| compound | space group | case | theory | remark | result | experiment |
|---|---|---|---|---|---|---|
| rhombohedral BiFe2AlO6 | No. 146 | (0001) plane strained biaxially by -4.5% | GGA-PBE | doubtful | effective mass of electrons 2.18 m_0 | - |
| trigonal PbTiCSn | No. 156 | P = 2 GPa | rev-vdW-DF2 | - | calculated band gap 0.00 eV | - |
| orthorhombic KBiHf2O6 | No. 38 | (001) plane strained biaxially by +1.5% | GGA-PBE | - | a 8.427 Å; unit cell dimension b 5.899 Å; cell length c 5.896 Å; crystallographic density D_x 7.943 g/cc; average distance from each atom to its closest neighbor 2.157 Å; shortest K–neighbor distance in the first coordination shell 2.908 Å | - |
| orthorhombic SiO2 | No. 46 | ε_[100] = -1%, uniaxial | HSE06@PBE | - | calculated direct gap E_g,dir 7.679 eV | unstrained SiO2 (P42/mnm): optical gap = 8.75 eV (single crystal, 290 K, optical absorption threshold) |
| monoclinic Ca2CoAl3O8 | No. 4 | - | r²SCAN | - | largest local spin magnetic moment μ_spin 2.980 μ_B | - |
| orthorhombic Lu3La3Ga2O10 | No. 42 | - | GGA-PBEsol | - | crystallographic density D_x 8.271 g/cc; average distance from each atom to its closest neighbor 2.130 Å; a 8.925 Å; unit cell dimension b 11.24 Å; cell length c 9.930 Å; Lu-site bond length averaged over the 8 nearest neighbours 2.384 Å | - |
| SiGe | P3m1 | +2% uniaxial strain along [0001] | GGA-PBEsol | - | average lateral strain -0.323 % | - |
| orthorhombic CuGaSn2O6 | No. 25 | - | GGA-PBEsol | - | calculated band gap 0.00 eV | - |
| BaCaTi2O6 | Amm2 | - | SevenNet-l3i5 (machine-learned potential) | - | atomic volume 13.3 Å³/atom | - |
| trigonal ordered Mg0.5Zn0.5O | No. 156 | ε_[0001] = +0.8%, uniaxial | HSE06@PBE | - | calculated direct gap E_g,dir 3.441 eV | Mg0.5Zn0.5O (alloy, P63mc): band gap = 4.5 eV (film) |
| monoclinic BaSrTi2O6 | No. 6 | ε_[100] = -3%, uniaxial | HSE | - | calculated direct gap E_g,dir 3.881 eV | BaSrTi2O6 (alloy, Pm-3m): smallest direct gap = 3.96 eV (film, optical transmittance) |
| trigonal In2GaN2As | No. 156 | uniaxially strained by +2% along [0001], zero transverse strain | PET-OMAD-S (machine-learned potential) | - | strain-induced change in total energy 3.640 meV atom⁻¹; uniaxial stress (+ tensile, − compressive) 3.221 GPa | - |
| cubic LiNbO3 | - | - | MACE-MPA-0 (machine-learned potential) | - | atomic volume 12.7 Å³/atom | LiNbO3 (R3c): volume = 10.62 Å³/atom (diffraction) |
| L12 LaSn3 | - | - | GGA-PBEsol | doubtful | average DOS within approximately ±0.2 eV of the Fermi level 0.583 states/eV per atom; average v_F 5.644 10⁵ m/s | - |
| hexagonal ScN | No. 194 | - | MACE-MPA-0+D3(BJ) (machine-learned potential) | - | atomic volume 13.1 Å³/atom | ScN (Fm-3m): volume = 11.46 Å³/atom (diffraction) |
| rhombohedral BAlSb2 | No. 160 | (0001) plane strained biaxially by -0.5% | vdW-DF-C09 | - | atomic volume 23.8 Å³/atom | - |
| trigonal PtCuAl | No. 156 | - | GGA-PBE | - | average DOS within approximately ±0.2 eV of the Fermi level 0.445 states/eV per atom | - |
| V3WO8 | Cmmm | - | r²SCAN | - | crystallographic density D_x 6.212 g/cc; average distance from each atom to its closest neighbor 1.924 Å; a 6.475 Å; unit cell dimension b 6.567 Å; cell length c 5.842 Å; V-site bond length averaged over the 6 nearest neighbours 1.969 Å | - |
| trigonal GaAlAsSb | No. 156 | - | PET-OMAD-S (machine-learned potential) | - | incompressibility 55 GPa | - |
| matlockite-type BaFCl | P4/nmm | - | PET-OMat-S (machine-learned potential) | - | lowest Γ-point phonon frequency excluding acoustic modes (imaginary reported as negative) 76.97 1/cm | - |
| ZrTaSi2 | Pmmm | - | GGA-PBE | - | average DOS within approximately ±0.2 eV of the Fermi level 0.528 states/eV per atom; average v_F 5.683 10⁵ m/s | - |
| GeSe | - | two-dimensional (2D) nanosheet, -1.5% equibiaxial in-plane strain | HSE | - | ionization potential 4.14 eV | - |
| Ti2VCN2 | P-3m1 | - | BLYP | doubtful | atomic volume 9.8 Å³/atom | - |
| Ba2SnTiO6 | P4/mmm | +1.6% biaxial strain in the (001) plane, other dimensions held | GGA-PBE | - | strain-induced change in total energy 7.066 meV atom⁻¹; mean in-plane stress (negative in compression) 5.151 GPa | - |
| bcc In | - | - | AM05 | - | average DOS within approximately ±0.2 eV of the Fermi level 0.462 states/eV per atom; average v_F 15.17 10⁵ m/s; elastic stiffness c11 40.24 GPa; elastic stiffness c12 41.02 GPa; elastic stiffness c44 10.81 GPa | - |
| rhombohedral KLiTaNbO6 | No. 146 | - | GGA-PBE | doubtful: it includes the strain energy of another functional's geometry | heat of formation -2.59 eV/atom | - |
| monoclinic ZnCd2WN4 | No. 7 | (001) plane strained biaxially by -0.75% | PBE0@PBE | - | calculated direct gap E_g,dir 3.483 eV | - |
| rhombohedral ordered Mg0.2Hg0.8O | No. 160 | - | GGA-PBE | - | crystallographic density D_x 8.860 g/cc; average distance from each atom to its closest neighbor 2.151 Å; a 3.554 Å; cell length c 46.59 Å; Hg-site bond length averaged over the 4 nearest neighbours 2.282 Å | - |
| orthorhombic SnSi2O6 | No. 21 | - | GGA-PBEsol | - | calculated direct gap E_g,dir 3.305 eV | - |
| tetragonal SnSc2Te4 | No. 119 | P = 4 GPa | GGA-PBE | - | atomic volume 29.1 Å³/atom | - |
| SmNi2Si3 | P6/mmm | - | PET-OMat-S (machine-learned potential) | - | G_Hill 68.16 GPa; Young's modulus E in the Hill approximation 174.2 GPa; elastic stiffness c11 217.7 GPa; elastic stiffness c12 101.6 GPa; elastic stiffness c13 60.14 GPa; elastic stiffness c33 296.8 GPa | - |
| rhombohedral VAlSe3 | No. 155 | - | LAK | - | average DOS within approximately ±0.2 eV of the Fermi level 0.306 states/eV per atom; electron spin polarization in an energy window around E_F 98.40 %; largest local spin magnetic moment μ_spin 1.970 μ_B | - |